Simulation summary

When ZnBeTeS in Pm is calculated with r2SCAN, the electron effective mass is 0.30 electron masses.
We ran r2SCAN+rVV10 on Ti2ZrScP2 in I4mm and found that its volume is 16.4 Å³ per atom.
We ran PET-OMAD-S (machine-learned potential) on Ag2CuAuGa8 in I4/mmm and found that its bulk modulus is 77 GPa.
We ran PET-MAD-S 1.6 (machine-learned potential) on BeSr2As2 in Cmc21 and found that its volume is 26.7 Å³ per atom.
When Cd2HgZn2S5 in R3m is calculated with PBEsol (remark: without LO-TO splitting), the highest zone-center phonon is 330 cm⁻¹.
When Ga4Mn in Im-3m (-1% biaxial strain in the (001) plane) is calculated with PBEsol, the density of states within about 0.4 eV of the Fermi level is 0.416 states/eV per atom, the highest zone-centre vibration of the computed cell is 357.9 cm⁻¹, the largest spin moment on one atom is 1.004 μB, the energy relative to the unstrained cell is 2.097 meV/atom and the mean in-plane stress, positive in tension is -2.028 GPa. Measurements on Ga4Mn (Im-3m) find an ordered moment of 0.8 μB (for Mn, at 1.5 K, by neutron powder diffraction, on a polycrystal).
We ran r2SCAN+rVV10 on CaPbO3 (calcium metaplumbate) in C2/m and found that its hole mass (harmonic mean over directions) is 2.213 m_e.
We ran HSE06 on AlAgTa in I4mm and found that its calculated band gap is 0.00 eV.
When Cs4Cu4Te3Se in Cm (-4.5% uniaxial strain along [100], other dimensions held) is calculated with GW (G₀W₀@PBEsol), the calculated smallest direct gap is 2.387 eV.
We ran r2SCAN on NbMoSi4 in C2/m (at 3 GPa) and found that its longest distance from Nb to its first shell of neighbours is 2.660 Å and its change in volume is -1.472 %.
We ran r2SCAN on Mg2SiO4 (dimagnesium silicate) in Fddd and found that its formation energy is -2.98 eV per atom. In the lab, Mg2SiO4 (forsterite, Pnma) shows a formation enthalpy of -2178 kJ/mol, or -3.225 eV/atom (298 K).
We ran OFR2 on Zn3S2Se in Cmc21 and found that its calculated band gap is 2.09 eV.
When InLa2N in P63/mmc is calculated with PET-OMat-S (machine-learned potential), the volume is 25.6 Å³ per atom.
When Ni2PdCuGe2 in P4mm is calculated with MACE-MPA-0 (machine-learned potential) (remark: without LO-TO splitting), the highest zone-center phonon is 255 cm⁻¹.
We ran HSE06 on Sn2Pb3S4Se in R3m (+1.6% biaxial strain in the (0001) plane) and found that its calculated band gap is 0.22 eV.
We ran LDA on MgPt4Ba in F-43m and found that its density of states within about 0.2 eV of the Fermi level is 0.784 states/eV per atom.
When CuGe4S2Se3 in R3m is calculated with PBEsol, the volume is 20.4 Å³ per atom.
We ran HSE06 on Rh2BaGeP in I4mm and found that its volume is 20.6 Å³ per atom.
We ran PBEsol on Hg3ZnSe4 in Cm and found that its calculated band gap is 0.00 eV.
We ran MACE-MPA-0 (machine-learned potential) on CdGeTeO6 in P312 and found that its bulk modulus is 116 GPa.
We ran r2SCAN on CdIn2S4 (cadmium thioindate) in P-42m and found that its formation energy is -0.79 eV per atom.
When Ga3P2As in I-4m2 (-2% biaxial strain in the (001) plane) is calculated with HSE06, the calculated band gap is 1.94 eV.
We ran optB88-vdW on FeMn4 in I4/m (remark: not the ground state; doubtful) and found that its formation energy is 0.02 eV per atom.
When MoPt2-type VPt2 in Immm is calculated with PET-OMat-S (machine-learned potential), the formation energy is -0.56 eV per atom. Experimentally, VPt2 (Immm) has a formation enthalpy of -111.6 kJ/mol (direct synthesis calorimetry at 1473 K).